Calculated properties

SOGGA gives YbLaSe3 in #63 a G_VRH of 33.05 GPa, a Hill Young's modulus E_H of 85.85 GPa, a Poisson's ratio (Hill) of 0.299, a polycrystalline P-wave velocity of 4.017 km s⁻¹, a transverse sound velocity v_t of the polycrystalline aggregate of 2.152 km s⁻¹ and a Debye temperature derived from elastic moduli of 243.0 K.
vdW-DF3-opt1 gives S in #154 a G_VRH of 10.13 GPa, a Hill Young's modulus E_H of 25.89 GPa, a Poisson's ratio (Hill) of 0.278, a polycrystalline P-wave velocity of 3.765 km s⁻¹, a transverse sound velocity v_t of the polycrystalline aggregate of 2.088 km s⁻¹ and a Debye temperature derived from elastic moduli of 243.8 K. When S (Fddd) is measured, the Young's modulus is 19.5 GPa and the Debye temperature is 174 K (calorimetric, from T-cubed law below 20 K). When S (amorphous, glassy) is measured, the shear modulus is 2.1 GPa (273 K) and the Poisson's ratio is 0.379 (273 K).
rev-vdW-DF2 gives InTe in #12 a G_VRH of 11.85 GPa, a Hill Young's modulus E_H of 30.01 GPa and a Poisson's ratio (Hill) of 0.267.
MACE-MPA-0 (machine-learned potential) gives Ta2Sr2O7 in #12 a G_VRH of 21.69 GPa, a Hill Young's modulus E_H of 59.33 GPa, a Poisson's ratio (Hill) of 0.368, a polycrystalline P-wave velocity of 4.406 km s⁻¹, a transverse sound velocity v_t of the polycrystalline aggregate of 2.014 km s⁻¹ and a Debye temperature derived from elastic moduli of 256.3 K.
PET-OMAD-S (machine-learned potential) gives Au2PdMg4 in #166 a G_VRH of 31.70 GPa, a Hill Young's modulus E_H of 83.02 GPa, a c11 of 119.6 GPa, a c12 of 59.46 GPa, a c13 of 46.68 GPa and a c33 of 110.8 GPa.
PET-OMat-S (machine-learned potential) predicts that Sn2Ni3Zr2 in #160 has a G_VRH of 54.45 GPa, a Hill Young's modulus E_H of 143.4 GPa, a c11 of 207.1 GPa, a c12 of 101.1 GPa, a c13 of 88.08 GPa and a c33 of 204.6 GPa.
PET-OMAD-S+D3(BJ) (machine-learned potential) predicts that InSb3SeSTe4 in Pm has a G_VRH of 19.25 GPa, a Hill Young's modulus E_H of 50.66 GPa, a highest Γ-point phonon frequency of the simulation cell of 224.5 1/cm, an enthalpy of mixing ΔH_mix from the Pm end members InSb3S2Te4 and InSb3Se2Te4 of 2.138 meV atom⁻¹ and a Poisson's ratio (Hill) of 0.316.
DFT (r2SCAN) predicts that CaSr3S4 in #65 has a G_VRH of 36.57 GPa, a Hill Young's modulus E_H of 89.60 GPa, a Poisson's ratio (Hill) of 0.225, a polycrystalline P-wave velocity of 5.529 km s⁻¹, a transverse sound velocity v_t of the polycrystalline aggregate of 3.294 km s⁻¹ and a Debye temperature derived from elastic moduli of 363.9 K.
MACE-MPA-0 (machine-learned potential) gives InP a G_VRH of 28.54 GPa, a Hill Young's modulus E_H of 75.22 GPa, a c11 of 92.91 GPa, a c12 of 56.73 GPa, a c44 of 38.74 GPa and a Poisson's ratio (Hill) of 0.318. Experiment gives InP (F-43m) a shear modulus of 34 GPa, a Young's modulus of 89 GPa, a C11 of 101 GPa, a C12 of 57.6 GPa (cubic ZnS structure), a C44 of 45.6 GPa (298 K) and a Poisson's ratio of 0.369 (zincblende, single crystal, 300 K, stress and transverse strain within {111} plane, from measured elastic constants, ultrasonic wave velocities).
rev-vdW-DF2 predicts that AlSe in #8 has a G_VRH of 18.23 GPa, a Hill Young's modulus E_H of 45.47 GPa and a Poisson's ratio (Hill) of 0.247.
DFT-PBEsol gives Zn2Hg2CdS5 in #160 a G_VRH of 20.75 GPa, a Hill Young's modulus E_H of 56.27 GPa, a c11 of 88.77 GPa, a c12 of 49.75 GPa and a c13 of 48.00 GPa.
DFT-PBEsol predicts that LiBrF4 in #82 has a G_VRH of 4.24 GPa, a Hill Young's modulus E_H of 10.87 GPa, a c11 of 26.62 GPa and a c12 of -4.13 GPa.
MACE-MPA-0 (machine-learned potential) predicts that Pd13Si2 in #2 has a G_VRH of 33.22 GPa, a Hill Young's modulus E_H of 92.85 GPa, a Poisson's ratio (Hill) of 0.397, a polycrystalline P-wave velocity of 4.297 km s⁻¹, a transverse sound velocity v_t of the polycrystalline aggregate of 1.773 km s⁻¹ and a Debye temperature derived from elastic moduli of 241.8 K.
DFT-PBEsol gives Ga2Al5P5As2 in Cm a G_VRH of 45.31 GPa, a Hill Young's modulus E_H of 114.8 GPa, a Poisson's ratio (Hill) of 0.267 and an empirical Vickers hardness estimate of 6.842 GPa.
vdW-DF2 gives PbZrCaSrO6 in #146 a G_VRH of 52.97 GPa, a Hill Young's modulus E_H of 136.2 GPa, a c11 of 202.2 GPa, a c12 of 90.74 GPa, a c13 of 64.48 GPa and a c33 of 137.7 GPa.
DFT-PBEsol predicts that SrAgCrTe3 in P21/m has a G_VRH of 19.55 GPa, a Hill Young's modulus E_H of 50.84 GPa, a largest atomic spin magnetic moment of 3.099 μ_B, a Poisson's ratio (Hill) of 0.300, a polycrystalline P-wave velocity of 3.195 km s⁻¹ and a transverse sound velocity v_t of the polycrystalline aggregate of 1.706 km s⁻¹.